Simulation summary

| Formula | Space group | Case | Method | Remark | Result | expt. |
|---|---|---|---|---|---|---|
| Sc2S2Se | Immm | (100) surface, 14.9 Å film | rev-vdW-DF2 | - | ionization energy 5.28 eV | - |
| HgSnS | P3m1 | (11-20) surface, 9.9 Å film | DFT (r2SCAN) | - | EA 3.66 eV | - |
| cubic TiRhCuSn | F-43m | Ti-site Zr (Zr_{Ti}), substituted fraction x = 1/8 | PET-MAD-S 1.6 (machine-learned potential) | - | energy of substitution -0.34 eV | - |
| orthorhombic BaMgGe | Pnma | - | MACE-MPA-0 (machine-learned potential) | - | shear modulus (VRH average) 18.06 GPa; Young's modulus E in the Hill approximation 45.99 GPa; highest Gamma-point phonon wavenumber of the calculated cell 214.6 cm-1; Poisson's ratio (Voigt–Reuss–Hill average) 0.273; polycrystalline longitudinal elastic wave velocity vl 3.602 km/s; polycrystalline shear wave velocity 2.012 km/s | - |
| monoclinic CoNi4Cu5 | C2/m | - | DFT (PBEsol) | - | min. optical phonon freq. at Γ (imag. as negative) 115.0 cm-1 | - |
| NaCrSi2O6 | C2/c | - | DFT (r2SCAN) | - | highest spin moment of any atom 2.551 μ_B | ordered moment = 2.3 μB (for Cr) |
| trigonal MgYAlGe2 | P3m1 | Mg-site Li (Li_{Mg}), doped with 25% lithium | DFT (r2SCAN) | - | cell length a 4.242 Å; unit-cell parameter c 6.903 Å; average of the 7 shortest interatomic distances from the doping site 2.742 Å; ΔV_atom/V_atom -1.170 % | - |
| Y2CrMoCSi2 | Cm | - | DFT (r2SCAN) | - | V/N 16.7 Å³/atom | - |
| monoclinic PdAgCu4Sn2 | Pm | neutral missing Sn atom (v_{Sn}) (site 2 of 2), supercell of 32 atoms | DFT (r2SCAN) | - | average outward relaxation of the first-neighbor shell around the defect -0.072 Å; maximum host-atom displacement 0.211 Å | - |
| triclinic CdGe2O5 | P-1 | (010) slab, d_slab = 9.9 Å | HSEsol | - | computed minimum direct band gap 3.295 eV | - |
| tetragonal Sc4Ru3Co | I4/mmm | neutral missing Sc atom (v_{Sc}), 32 atoms per supercell, pure elements as reference | DFT (PBEsol) | - | energy of formation 4.98 eV | - |
| triclinic MoCuAl10 | P-1 | neutral Mo-on-Al antisite (Mo_{Al}) (next to 9 Al and 3 Mo), supercell of 36 atoms | DFT (r2SCAN) | - | DOS within ~0.4 eV of EF 0.481 states/eV per atom | - |
| IrNi3 | P4/mmm | Pt substituting for Ir, 1 in 8 | SevenNet-l3i5 (machine-learned potential) | - | energy of substitution -0.19 eV | - |
| orthorhombic HfPd | Cmcm | Pd-site Pt (Pt_{Pd}), substituted fraction x = 1/12 | r2SCAN+SOC | doubtful: it includes the strain energy of another functional's geometry | energy of substitution -1.13 eV | - |
| monoclinic ordered B2CSe0.75S0.25 | C2 | - | DFT (r2SCAN) | - | CBM effective mass 0.34 m_e | - |
| tetragonal V3Mo2Pd | P4/mmm | neutral Mo-on-vanadium antisite (Mo_{V}) (next to 8 Mo and 6 V), 24 atoms per supercell, pure elements as reference | vdW-DF-cx | doubtful: it includes the strain energy of another functional's geometry | energy of formation 0.21 eV | - |
| orthorhombic LiHZnCO4 | Pmn2_1 | - | DD-RSH-CAM | - | computed largest spacing between adjacent energy levels near the Fermi level 9.010 eV; computed energy gap between occupied and unoccupied states 9.010 eV | - |
| orthorhombic TaNb5As3P3 | Imm2 | - | HSEsol | - | DOS within ~0.4 eV of EF 0.159 states/eV per atom | - |
| Mg2Sc2Ir4B | I4/mmm | - | DFT (r2SCAN) | - | DOS within ~0.2 eV of EF 0.246 states/eV per atom | - |
| triclinic ordered In0.5Al0.5Se | P-1 | - | DFT (LDA) | doubtful: it includes the strain energy of another functional's geometry | heat of formation -0.62 eV per atom | - |
| rhombohedral RbBrF6 (rubidium hexafluorobromate) | R-3m | (11-20) slab, d_slab = 11.7 Å | SCAN | - | ionization energy 8.41 eV | - |
| tetragonal MnAg3S4 | I-42m | - | DFT (PBEsol) | - | computed bandgap energy 0.00 eV | - |
| monoclinic ordered Sc2Hf0.5Ti0.5O5 | Cm | neutral Ti-on-Sc antisite (Ti_{Sc}) (site 2 of 4), supercell of 48 atoms | hybrid DFT (HSE06) | - | computed largest spacing between adjacent energy levels near the Fermi level 3.669 eV; computed energy gap between occupied and unoccupied states 1.303 eV; total spin magnetic moment of the cell 1 μ_B; highest spin moment of any atom 0.661 μ_B | - |
| trigonal dititanium carbide | R-3m | C-site P (P_{C}), substituted fraction x = 1/12 | DFT (r2SCAN) | - | DOS within ~0.4 eV of EF 0.647 states/eV per atom | - |